{"formula": "theta-NTa (11-20)", "case": "d_slab = 5.9 Å", "xc": "SevenNet-0 (machine-learned potential)", "surface formation energy [J m⁻²]": 2.1}
{"formula": "NbO6RuSr2 (100)", "sg": "I4/m", "case": "d_slab = 5.6 Å", "xc": "GGA-PBEsol", "remark": "doubtful", "vacuum work function [eV]": 3.6}
{"formula": "C40 Si2Ta", "xc": "GGA-PBE", "volume per atom [Å3/atom]": 15, "lab value": "volume = 14.47 Å³/atom (diffraction)"}
{"formula": "delta-NW", "xc": "optB88-vdW", "electronic density of states near the Fermi level (within about 0.4 eV) [states/eV per atom]": 0.535}
{"formula": "O6TeW", "sg": "R-3", "case": "Nb substituting for Te (Nb_Te), at a (0001) biaxial strain of +1% (ordered structure's axes), site fraction 1/4", "xc": "GGA-PBE", "lattice parameter along the a axis [Å]": 5.223, "lattice parameter c [Å]": 13.35, "average bond length at the dopant site (6 nearest neighbors) [Å]": 1.966, "ΔV/V (per-atom volumes) [%]": 1.207}
{"formula": "TaW (100)", "sg": "Cmmm", "case": "d_slab = 6.4 Å", "xc": "GGA-PBEsol", "vacuum work function [eV]": 4.1}
{"formula": "2H-GaSb (10-10)", "case": "d_slab = 7.5 Å", "xc": "PBE+D3(BJ)", "calculated VBM–CBM gap [eV]": 0.6, "lab value": "GaSb (P63mc): band gap = 0.84 eV (nanostructure, monochromated valence EELS onset)"}
{"formula": "GaSb3Se2Te4", "sg": "Cm", "xc": "PBE+D3(BJ)", "lattice parameter along the a axis [Å]": 19.47, "lattice constant b [Å]": 4.123, "lattice parameter c [Å]": 7.136, "density ρ [g/cm³]": 6.438, "mean NN distance [Å]": 2.855, "lattice parameter β (conventional cell) [°]": 96.61}
{"formula": "O3Y2", "sg": "R-3c", "case": "neutral Y vacancy (V_Y), 30-atom supercell", "xc": "DFT-LDA", "net spin magnetic moment per cell [Bohr magnetons]": 3, "largest on-site spin moment [Bohr magnetons]": 0.527}
{"formula": "SrNi2Ge2", "sg": "I4/mmm", "xc": "GGA-PBE", "electronic density of states near the Fermi level (within about 0.2 eV) [states/eV per atom]": 0.664}
{"formula": "NbO5Ta (010)", "sg": "P21/m", "case": "d_slab = 9.6 Å", "xc": "GGA-PBE", "mean NN distance [Å]": 1.883, "slab thickness d between the centres of the outermost atoms [Å]": 8.677, "minimum nearest-neighbour distance [Å]": 1.783}
{"formula": "Ni2Si2Y (100)", "sg": "I4/mmm", "case": "d_slab = 5.9 Å", "xc": "GGA-PBE", "vacuum work function [eV]": 4.3}